Computed values

At the r2SCAN level, NiAs-type IrSn shows a unit-cell edge length a of 3.988 Å, a c-axis length of 5.635 Å, a mass density of 13.30 g/cm^3 and a mean nearest-neighbor separation of 2.699 Å. Experiment gives IrSn (P63/mmc) a = 3.98, c = 5.56 Å (NiAs type). At the rev-vdW-DF2 level, 3R-WS2 (R3m) (at 6 GPa) shows a unit-cell edge length a of 3.133 Å, a c-axis length of 17.40 Å, a mass density of 8.352 g/cm^3, a mean nearest-neighbor separation of 2.400 Å, a shortest bond length from W to its first coordination sphere of 2.399 Å and a maximum first-shell bond length around tungsten of 2.401 Å. As measured, WS2 (3R, R3m) at ambient pressure has a = 3.16, c = 18.45 Å and a density of 7.73 g/cm³. According to PBEsol, MgHgO2 (R-3m) has a unit-cell edge length a of 3.200 Å, a c-axis length of 17.98 Å, a mass density of 8.026 g/cm^3 and a mean nearest-neighbor separation of 2.006 Å. According to r2SCAN, Ni3Ga2In (P4/mmm) has a unit-cell edge length a of 2.950 Å, a c-axis length of 8.972 Å, a mass density of 9.154 g/cm^3, a mean nearest-neighbor separation of 2.512 Å and an average distance d_avg from In to the 8 nearest atoms of 2.751 Å. At the r2SCAN level, AgAlSTe (Cc) shows a unit-cell edge length a of 8.548 Å, a lattice constant b of 8.580 Å, a c-axis length of 6.875 Å, a mass density of 4.774 g/cm^3, a mean nearest-neighbor separation of 2.434 Å and a conventional unit cell angle β of 125.6 °. At the r2SCAN level, ScGaAlN3 (P3m1) (biaxial ε_∥ = +0.75%, (0001) plane) shows a unit-cell edge length a of 3.049 Å, a c-axis length of 7.328 Å, a mass density of 5.169 g/cm^3, a mean nearest-neighbor separation of 2.118 Å, a shortest bond length from Al to its first coordination sphere of 2.090 Å and a maximum first-shell bond length around aluminum of 2.093 Å. At the r2SCAN level, Pt2Cu3 (R-3m) (biaxial ε_∥ = +1.2%, (0001) plane) shows a unit-cell edge length a of 2.725 Å, a c-axis length of 31.34 Å, a mass density of 14.36 g/cm^3, a mean nearest-neighbor separation of 2.580 Å, a shortest bond length from Pt to its first coordination sphere of 2.643 Å and a maximum first-shell bond length around platinum of 2.725 Å. According to r2SCAN, InAl4P3As2 (R3m) has a unit-cell edge length a of 3.990 Å, a c-axis length of 48.88 Å, a mass density of 3.441 g/cm^3, a mean nearest-neighbor separation of 2.402 Å, a shortest bond length from In to its first coordination sphere of 2.498 Å and a maximum first-shell bond length around indium of 2.630 Å. At the r2SCAN level, RbPbSbCl6 (P312) shows a unit-cell edge length a of 7.272 Å, a c-axis length of 7.021 Å, a mass density of 3.239 g/cm^3, a mean nearest-neighbor separation of 2.771 Å, a shortest bond length from Sb to its first coordination sphere of 2.675 Å and a maximum first-shell bond length around antimony of 2.675 Å. According to r2SCAN, Pd2Cu2InSn (I4mm) (+1.6% biaxial strain in the (110) plane) has a unit-cell edge length a of 3.801 Å, a c-axis length of 14.05 Å, a mass density of 9.384 g/cm^3, a mean nearest-neighbor separation of 2.650 Å, a shortest bond length from Pd to its first coordination sphere of 2.617 Å and a maximum first-shell bond length around palladium of 2.889 Å. According to r2SCAN, Bi2SO6 (C2/c) has a unit-cell edge length a of 14.23 Å, a lattice constant b of 4.230 Å, a c-axis length of 8.191 Å, a mass density of 7.681 g/cm^3, a mean nearest-neighbor separation of 1.817 Å and a conventional unit cell angle β of 106.7 °. According to PBEsol, Ta2WO8 (Cm) has a unit-cell edge length a of 20.63 Å, a lattice constant b of 3.796 Å, a c-axis length of 3.875 Å, a mass density of 7.373 g/cm^3, a mean nearest-neighbor separation of 1.886 Å and a conventional unit cell angle β of 90.14 °. At the HSE06 level, Rb2LuBiS4 (P2/m) (P = 4 GPa) shows a unit-cell edge length a of 6.936 Å, a lattice constant b of 3.963 Å, a c-axis length of 7.775 Å, a mass density of 5.548 g/cm^3, a mean nearest-neighbor separation of 2.831 Å and an average Lu-site bond length (6 nearest neighbors) of 2.694 Å. According to HSE06, SrSnSSe (Pmm2) has a unit-cell edge length a of 4.244 Å, a lattice constant b of 6.024 Å, a c-axis length of 4.457 Å, a mass density of 4.625 g/cm^3 and a mean nearest-neighbor separation of 2.871 Å. At the r2SCAN level, YZr2N3 (I4/mmm) shows a unit-cell edge length a of 3.311 Å, a c-axis length of 14.01 Å, a mass density of 6.774 g/cm^3, a mean nearest-neighbor separation of 2.284 Å, a shortest bond length from Y to its first coordination sphere of 2.341 Å and a maximum first-shell bond length around yttrium of 2.398 Å. At the r2SCAN level, MgCd5Se2Te4 (P3m1) shows a unit-cell edge length a of 4.528 Å, a c-axis length of 22.18 Å, a mass density of 5.292 g/cm^3 and a mean nearest-neighbor separation of 2.747 Å. According to r2SCAN, MgSc2In (P4/mmm) has a unit-cell edge length a of 4.582 Å, a c-axis length of 4.281 Å, a mass density of 4.232 g/cm^3 and a mean nearest-neighbor separation of 3.135 Å. According to r2SCAN, SnGe (R-3m) has a unit-cell edge length a of 4.336 Å, a c-axis length of 21.48 Å, a mass density of 5.451 g/cm^3, a mean nearest-neighbor separation of 2.627 Å, a shortest bond length from Sn to its first coordination sphere of 2.650 Å and a maximum first-shell bond length around tin of 2.753 Å. According to r2SCAN, Al3PAsSb (C2221) has a unit-cell edge length a of 5.785 Å, a lattice constant b of 17.24 Å, a c-axis length of 5.774 Å, a mass density of 3.559 g/cm^3, a mean nearest-neighbor separation of 2.445 Å and a shortest bond length from As to its first coordination sphere of 2.474 Å. At the r2SCAN level, TaNb5S6 (P-31m) shows a unit-cell edge length a of 5.696 Å, a c-axis length of 6.640 Å, a mass density of 7.458 g/cm^3, a mean nearest-neighbor separation of 2.517 Å, a shortest bond length from Nb to its first coordination sphere of 2.519 Å and a maximum first-shell bond length around niobium of 2.529 Å. According to r2SCAN, RhPt (I41/amd) has a unit-cell edge length a of 3.867 Å, a c-axis length of 7.756 Å, a mass density of 17.06 g/cm^3 and a mean nearest-neighbor separation of 2.735 Å. According to r2SCAN, Nowotny–Juza LiZnP has a unit-cell edge length a of 5.702 Å, a mass density of 3.700 g/cm^3, a mean nearest-neighbor separation of 2.469 Å, a shortest bond length from Li to its first coordination sphere of 2.469 Å and a maximum first-shell bond length around lithium of 2.469 Å. In experiments on it, a = 5.76 Å. According to r2SCAN, Rh2PdZn3 (P4/mmm) has a unit-cell edge length a of 3.002 Å, a c-axis length of 8.976 Å, a mass density of 10.44 g/cm^3 and a mean nearest-neighbor separation of 2.582 Å. At the PBEsol level, CsCl-type RuTi shows a unit-cell edge length a of 3.044 Å, a mass density of 8.771 g/cm^3, a mean nearest-neighbor separation of 2.636 Å and an average distance d_avg from Ru to the 8 nearest atoms of 2.636 Å. Experiment gives RuTi (Pm-3m) a = 3.07 Å (B2).